DFT results

Na2Al2O(BO3)2 in No. 163 by r2SCAN meta-GGA → mean atomic volume 12 A^3/atom; vs lab value: volume 11.78 Å³/atom (diffraction)
AgMnF4 in No. 2 by DFT (PBE) → E(lowest non-FM order) − E(FM) 8.4 meV per magnetic atom
Mo2P3 in No. 187 by r2SCAN meta-GGA → mass per unit volume 6.09 g/cc, decomposition energy (negative if stable) 12 meV per atom, cohesion energy 4.89 eV per atom, N(EF) 0.19 per eV per atom
KSiN2H in No. 64 by r²SCAN+rVV10 → mass per unit volume 2.64 g/cc, decomposition energy (negative if stable) 30 meV per atom, cohesion energy 4.40 eV per atom
K4PbO3 in P21 by r2SCAN meta-GGA → mass per unit volume 3.98 g/cc, decomposition energy (negative if stable) 55 meV per atom, cohesion energy 3.15 eV per atom
Mn2VO4 in No. 15 by r²SCAN+U → max. atomic moment 4.01 Bohr magnetons, volume magnetization μ0M 0.00 T, E(lowest non-FM order) − E(FM) -18 meV per magnetic atom
Ni2PtO4 in Cmmm by r²SCAN+U → computed bandgap energy 2.5 eV
Li2GeO3 in Cmc21 by r²SCAN+rVV10 → mass per unit volume 3.57 g/cc, decomposition energy (negative if stable) 25 meV per atom, cohesion energy 4.80 eV per atom; vs lab value: density 3.53 g/cm³ (294 K)
Mn5O8 in No. 12 by DFT (PBE) → net magnetization 0.1 μ_B/atom
alpha-Ga4GeO8 by HSE06 hybrid DFT → computed Eg (direct) 4.27 eV
Co8Al in No. 139 by r2SCAN meta-GGA → mass per unit volume 8.30 g/cc, decomposition energy (negative if stable) 49 meV per atom, cohesion energy 4.67 eV per atom, N(EF) 0.57 per eV per atom
Cu3VO4 in No. 121 by r²SCAN+U → mass per unit volume 5.52 g/cc